Calculated properties

Within DFT (LDA), LiInAuSn (space group F-43m) (remark: doubtful) is found to have a mean magnitude of the group velocity on the Fermi surface of 8.563 10⁵ m/s. A freestanding sheet of GeBiSbS4 was studied in DFT-PBE, where its ionization energy equals 5.91 eV. Within DFT (r2SCAN), TaRu3 (space group Pm-3m) is found to have a DOS within ~0.2 eV of EF of 1.062 states/eV per atom, a mean magnitude of the group velocity on the Fermi surface of 5.052 10⁵ m/s, a modulus of rigidity (Hill average) of 135.1 GPa, an E_VRH of 351.1 GPa, an elastic stiffness coefficient c11 of 408.9 GPa and an elastic stiffness coefficient c12 of 234.3 GPa. SnSSe (space group P63mc) was studied in PBE+D3(BJ), where its calculated lowest direct band-gap energy E_dir equals 0.909 eV. NbN (space group Fm-3m) was studied in DFT (r2SCAN), where its elastic stiffness coefficient c33 equals 654.1 GPa, its elastic stiffness coefficient c44 equals 80.84 GPa, its Poisson's ratio (Hill) equals 0.321, its polycrystalline longitudinal sound velocity equals 7.777 km/s, its vt (polycrystal) equals 3.995 km/s and its θD from the mean sound velocity equals 603.9 K. In experiments on it, the C44 is 117 GPa (295 K, neutron scattering), the Poisson's ratio is 0.26 (sound velocity) and the Debye temperature is 363 K (calorimetric, heat capacity). In experiments on NbN (hexagonal epsilon-NbN, P63/mmc), the longitudinal speed of sound is 8.77 km/s (ceramic, 300 K, ultrasonic interferometry) and the transverse speed of sound is 4.91 km/s (ceramic, 300 K, ultrasonic interferometry). Within DFT-PBEsol, Ti2SiPb (space group P-6m2) (-1.5% biaxial strain in the (0001) plane, other dimensions held) is found to have a mean nearest-neighbor separation of 2.597 Å, a minimum distance from Ti to its nearest neighbors of 2.483 Å and a distance from titanium to the furthest atom in its first coordination sphere of 2.483 Å. PtPd3 (space group P-6m2) (at 2 GPa) was studied in DFT (LDA), where its a-axis lattice constant equals 2.703 Å, its lattice constant c equals 17.94 Å, its density equals 15.04 g/cm^3, its mean nearest-neighbor separation equals 2.703 Å and its average distance from the Pt site to its 12 nearest neighbors equals 2.725 Å. LiMoN2 (space group R-3m) was studied in PET-OMAD-S (machine-learned potential), where its average volume per atom equals 9.4 Å^3/atom. Co4InBi (space group P-6m2) was studied in DFT-PBEsol, where its E_form equals 0.38 eV atom⁻¹. Within DFT-PBEsol, B2 cobalt aluminide (space group Pm-3m) is found to have a DOS within ~0.2 eV of EF of 0.402 states/eV per atom, a modulus of rigidity (Hill average) of 118.9 GPa, an E_VRH of 296.2 GPa, an elastic stiffness coefficient c11 of 303.3 GPa, an elastic stiffness coefficient c12 of 139.7 GPa and an elastic stiffness coefficient c44 of 152.7 GPa. Experimentally, it has a Young's modulus of 294 GPa (B2). Within PET-OMat-S+D3(BJ) (machine-learned potential), ordered Ga0.5Al0.5Sb (space group Cm) is found to have a θD from the mean sound velocity of 264.4 K. YAl2Si2 (space group P-3m1) (at p = 2 GPa) was studied in SevenNet-0 (machine-learned potential), where its average volume per atom equals 19.7 Å^3/atom. Measurements on YAl2Si2 (P-3m1) at ambient pressure find a volume of 20.06 Å³/atom (diffraction). InGaS3 (space group R3c) (biaxially strained by +3% in the (0001) plane) was studied in PBEsol+D3(BJ), where its calculated VBM–CBM gap equals 0.00 eV. Experimentally, unstrained InGaS3 (P61) has a band gap of 2.73 eV (imaging spectroscopic ellipsometry). Within DFT-PBEsol, Mo2GaC MAX phase (space group P63/mmc) (-0.8% [1-100] uniaxial strain) is found to have an average lateral strain of 0.225 %. Within rSCAN, SnSi3C2Ge2 (space group Pmm2) is found to have a DOS within ~0.2 eV of EF of 0.251 states/eV per atom. hexagonal lanthanum chloride was studied in WC, where its average volume per atom equals 26.1 Å^3/atom. Within DFT (LDA), ordered W0.25Mo0.75N (space group P-6m2) (-1.5% [0001] uniaxial strain) is found to have a DOS within ~0.2 eV of EF of 0.355 states/eV per atom, a strain energy of 5.109 meV per atom and a longitudinal stress in uniaxial tension (+) or compression (−) of -11.08 GPa. AgAl (space group Pm) (biaxially strained by +3% in the (001) plane) was studied in EAM (force field), where its strain energy equals 7.376 meV per atom and its mean in-plane stress (negative in compression) equals 2.055 GPa. NbWO4 (space group Cmmm) (+3.6% biaxial strain in the (001) plane, other dimensions held) was studied in DFT-PBEsol, where its calculated VBM–CBM gap equals 0.00 eV. beta-NaFeO2-type zinc germanium nitride (biaxially strained by +1% in the (001) plane) was studied in DFT-PBE, where its a-axis lattice constant equals 5.566 Å, its cell parameter along the b axis equals 6.561 Å, its lattice constant c equals 5.225 Å, its density equals 5.780 g/cm^3, its mean nearest-neighbor separation equals 1.930 Å and its minimum distance from Zn to its nearest neighbors equals 2.064 Å. Experimentally, ZnGeN2 (ordered orthorhombic, wurtzite-derived, Pna21) has a = 6.44, b = 5.467, c = 5.191 Å (Pna21 setting, x-ray diffraction, on the paper's own axes). Within MACE-MPA-0+D3(BJ) (machine-learned potential), TaNbSe5 (space group P1) is found to have a lowest zone-center optical phonon frequency (negative if imaginary) of 25.94 cm⁻¹. Within DFT-PBE, RbS4I (space group F-43m) is found to have a density of 2.453 g/cm^3 and an a-axis lattice constant of 9.734 Å. Within DFT-PBE, HfWSbP (space group Imm2) (biaxially strained by -1.2% in the (001) plane) is found to have an a-axis lattice constant of 3.383 Å, a cell parameter along the b axis of 3.610 Å, a lattice constant c of 12.24 Å, a density of 11.44 g/cm^3, a mean nearest-neighbor separation of 2.572 Å and a minimum distance from Sb to its nearest neighbors of 2.752 Å. Ta4AsBr (space group P4mm) was studied in DFT-PBE, where its average volume per atom equals 20.8 Å^3/atom. Within DFT-PBE, CoPdSi2 (space group P21) (biaxially strained by -3% in the (001) plane) is found to have a DOS within ~0.2 eV of EF of 0.401 states/eV per atom. Ba2BiNbO6 (space group Pmm2) was studied in AM05 (remark: doubtful: it includes the strain energy of another functional's geometry), where its E_form equals -2.34 eV atom⁻¹. TaSiC2 (space group P3m1) was studied in DFT-PBEsol, where its E_form equals 0.10 eV atom⁻¹. Within PET-OMat-S (machine-learned potential), Ti3TaNb4Ru8 (space group P4mm) (biaxially strained by +0.5% in the (100) plane) is found to have a strain energy of 0.793 meV per atom and a mean in-plane stress (negative in compression) of 1.683 GPa. Within DFT-PBEsol, RuFeNiSi6 (space group Imm2) is found to have an E_form of -0.44 eV atom⁻¹. CuPt-ordered In0.5Ga0.5As (space group R3m) (biaxially strained by +0.5% in the (0001) plane) was studied in DFT-PBE, where its strain energy equals 0.476 meV per atom and its mean in-plane stress (negative in compression) equals 0.567 GPa. Within PET-OMAD-S (machine-learned potential), W2C (ditungsten carbide) (space group P-31m) is found to have a modulus of rigidity (Hill average) of 134.3 GPa, an E_VRH of 354.5 GPa, an energy per atom referenced to the Pbcn structure of -0.860 meV per atom, a Poisson's ratio (Hill) of 0.319, a polycrystalline longitudinal sound velocity of 5.454 km/s and a vt (polycrystal) of 2.810 km/s. In the lab, it shows a Young's modulus of 444 GPa (polycrystal, extrapolated to zero porosity from the density dependence) and a Poisson's ratio of 0.286 (polycrystal). RbIn3Se2 (space group P6/mmm) was studied in DFT-PBE, where its average volume per atom equals 30.8 Å^3/atom.